Simulation summary

## cubic perovskite potassium nickel trifluoride
PBEsol, at 300 K with vibrations, on the crystal relaxed again in that results
volume per atom: 13 Å^3/atom

## monoclinic lithium carbonate
BLYP results
remark: of the electrons alone, at long wavelengths
refractive index: 1.53
birefringence Δn: 0.159
experiment: refractive index 1.43 (monoclinic, at 589 nm, lower of two listed values)

## spinel Er<sub>2</sub>CdS<sub>4</sub>
PBEsol results
remark: 4f levels left out
calculated energy gap: 1.0 eV
experiment: band gap 1.8 eV (spinel)

## Yb (ytterbium) (Fm-3m)
OFR2 results
a-axis lattice constant: 5.104 Å
experiment: a = 5.46 Å (fcc, 298 K)

## rutile SnO2 (P42/mnm)
r2SCAN results
ε<sub>∞</sub>: 4.11
experiment: electronic permittivity 4.1 (approximate value)

## CuMnO<sub>2</sub> (C2/m)
B3LYP results
a-axis lattice constant: 5.816 Å
cell length b: 2.897 Å
c lattice constant: 5.923 Å
unit-cell angle β: 104.47 °
experiment: a = 5.592, b = 2.883, c = 5.892 Å (on the paper's own axes)

## Na2SiO3 (Cmc21)
RPBE results
heat of formation: -2.2 eV atom⁻¹
experiment: formation enthalpy -383.91 kcal/mol (298 K)

## NbAu2 (P6/mmm)
HSE06 results
heat of formation: -0.1 eV atom⁻¹

## Ca<sub>12</sub>Al<sub>14</sub>O<sub>33</sub> (C12A7) (I-4)
RPBE results
top Γ-point phonon frequency ν<sub>max</sub> with the long-range dipole-dipole (LO-TO) correction: 873 cm⁻¹

## ZrSiO<sub>4</sub> (zirconium silicate) (I4<sub>1</sub>/amd)
revPBE results
bulk modulus B<sub>0</sub>: 193 GPa
experiment: bulk modulus 227 GPa (zircon)

## CrB-type niobium monoboride
vdW-DF2 results
volume per atom: 12 Å^3/atom
experiment: volume 11.39 Å³/atom (diffraction)

## hP12-tungsten diboride
r2SCAN results
energy of cohesion: 7.12 eV atom⁻¹